When Cl2F6MoV (Fm-3m) is calculated with PET-OMat-S (machine-learned potential) (remark: not the ground state; without LO-TO splitting), the highest optical phonon frequency at Γ is 480 cm^-1.

We ran PET-OMat-S (machine-learned potential) on VAl (P-6m2) (+1.5% biaxial strain in the (0001) plane) (remark: without LO-TO splitting) and found that its highest optical phonon frequency at Γ is 371 cm^-1.

When ZnCo (Pm-3m) is calculated with PET-OMat-S (machine-learned potential) (remark: without LO-TO splitting), the highest optical phonon frequency at Γ is 259 cm^-1.

When BaSrTi2O6 (Fm-3m) (-3% uniaxial strain along [111]) is calculated with CHGNet 0.3.0 (machine-learned potential) (remark: without LO-TO splitting), the highest optical phonon frequency at Γ is 792 cm^-1.

Measurements on unstrained ZrO2 (monoclinic, P21/c) find a highest zone-centre phonon of 757 cm⁻¹ (highest Raman-active mode, Raman spectroscopy). When rutile-type ZrO2 (P42/mnm) (+3.6% biaxial strain in the (001) plane, other dimensions held) is calculated with PBEsol (remark: without LO-TO splitting), the highest optical phonon frequency at Γ is 688 cm^-1.

When AgAu2Pt (F-43m) is calculated with r²SCAN (remark: without LO-TO splitting), the highest optical phonon frequency at Γ is 153 cm^-1.

We ran PET-MAD-S 1.6 (machine-learned potential) on KHfPBr2 (P-6m2) (remark: without LO-TO splitting) and found that its highest optical phonon frequency at Γ is 341 cm^-1.

When AsCaIn (P6_3/mmc) is calculated with PBE (remark: without LO-TO splitting), the highest optical phonon frequency at Γ is 207 cm^-1.

When CaO6PbSn2 (Pmm2) is calculated with PBEsol (remark: without LO-TO splitting), the highest optical phonon frequency at Γ is 755 cm^-1.

We ran PBEsol on GeSi7 (Amm2) (at 4.5 GPa) (remark: without LO-TO splitting) and found that its highest optical phonon frequency at Γ is 524 cm^-1.

In experiments on unstrained CuSe (hexagonal CuSe, P63/mmc), the highest zone-centre phonon is 262 cm⁻¹ (powder, micro-Raman spectroscopy). We ran LDA on CuSe (P4/nmm) (+1.6% biaxial strain in the (001) plane) (remark: without LO-TO splitting) and found that its highest optical phonon frequency at Γ is 243 cm^-1.

When Zn2SeTe (P3m1) is calculated with Stillinger-Weber (force field) (remark: without LO-TO splitting), the highest optical phonon frequency at Γ is 314 cm^-1.

When AlB3N2P2 (Cm) is calculated with GFN1-xTB (tight binding) (remark: without LO-TO splitting), the highest optical phonon frequency at Γ is 879 cm^-1.

We ran LDA on AlAs3Ga2 (Imm2) (+1% (001) biaxial strain) (remark: without LO-TO splitting) and found that its highest optical phonon frequency at Γ is 358 cm^-1.

Measurements on NbO8Rb3 (I-42m) find a highest zone-centre phonon of 838 cm⁻¹ (powder, Raman). When NbO8Rb3 (I-42m) is calculated with r²SCAN (remark: without LO-TO splitting), the highest optical phonon frequency at Γ is 911 cm^-1.

We ran SevenNet-l3i5 (machine-learned potential) on CuGaHfO6Ti (R3) (remark: without LO-TO splitting) and found that its highest optical phonon frequency at Γ is 642 cm^-1.

When ordered Cd0.5Zn0.5S (P3m1) is calculated with PBEsol (remark: without LO-TO splitting), the highest optical phonon frequency at Γ is 325 cm^-1.

When ordered GaP0.5As0.5 (P3m1) is calculated with PBE (remark: without LO-TO splitting), the highest optical phonon frequency at Γ is 336 cm^-1.

When BF4GaS (F-43m) is calculated with SevenNet-0 (machine-learned potential) (remark: without LO-TO splitting), the highest optical phonon frequency at Γ is 1020 cm^-1.

Experimentally, KMgF3 (Pm-3m) has a highest zone-centre phonon of 457 cm⁻¹ (at room temperature, by far-infrared reflectivity, on a single crystal). When perovskite potassium magnesium fluoride (Pm-3m) (-1.5% [110] uniaxial strain) is calculated with PBEsol (remark: without LO-TO splitting), the highest optical phonon frequency at Γ is 490 cm^-1.

When MoNa2O6Re (R-3) is calculated with MACE-MPA-0 (machine-learned potential) (remark: without LO-TO splitting), the highest optical phonon frequency at Γ is 638 cm^-1.

When CNb2Si (Pmmn) is calculated with PET-OMat-S (machine-learned potential) (remark: without LO-TO splitting), the highest optical phonon frequency at Γ is 684 cm^-1.

When PbGe7 (Pmm2) is calculated with PBE (remark: without LO-TO splitting), the highest optical phonon frequency at Γ is 265 cm^-1.

We ran MACE-MPA-0+D3(BJ) (machine-learned potential) on LaPb2NbO6 (Amm2) (remark: without LO-TO splitting) and found that its highest optical phonon frequency at Γ is 782 cm^-1.

When unstrained AlSb (F-43m) is measured, the highest zone-centre phonon is 319 cm⁻¹ (infrared reststrahlen reflectivity). When AlSb (Pmmn) (+1.6% biaxial strain in the (100) plane, other dimensions held) is calculated with r²SCAN (remark: doubtful; without LO-TO splitting), the highest optical phonon frequency at Γ is 178 cm^-1.

We ran MACE-MPA-0 (machine-learned potential) on Fe3Co4Pd5 (Pmmm) (remark: without LO-TO splitting) and found that its highest optical phonon frequency at Γ is 214 cm^-1.

When BaO6PbZr2 (Pmm2) is calculated with SevenNet-l3i5 (machine-learned potential) (remark: without LO-TO splitting), the highest optical phonon frequency at Γ is 671 cm^-1.

We ran GFN1-xTB (tight binding) on AsBi7Te4 (P3m1) (remark: without LO-TO splitting) and found that its highest optical phonon frequency at Γ is 185 cm^-1.

In experiments on unstrained CuGaO2 (rhombohedral delafossite, R-3m), the highest zone-centre phonon is 729 cm⁻¹ (Raman spectroscopy). We ran PBE on 2H-copper gallium oxide (+1% (0001) biaxial strain) (remark: without LO-TO splitting) and found that its highest optical phonon frequency at Γ is 712 cm^-1.

When Si4TiWZr2 (Pmm2) is calculated with PET-OMat-S (machine-learned potential) (remark: without LO-TO splitting), the highest optical phonon frequency at Γ is 394 cm^-1.

We ran PET-MAD-S 1.6 (machine-learned potential) on GaAlP2 (P3m1) (on the lattice of GaAlAs2) (remark: without LO-TO splitting) and found that its highest optical phonon frequency at Γ is 379 cm^-1.

We ran PBE on FH2In (P4/mmm) (remark: without LO-TO splitting) and found that its highest optical phonon frequency at Γ is 1578 cm^-1.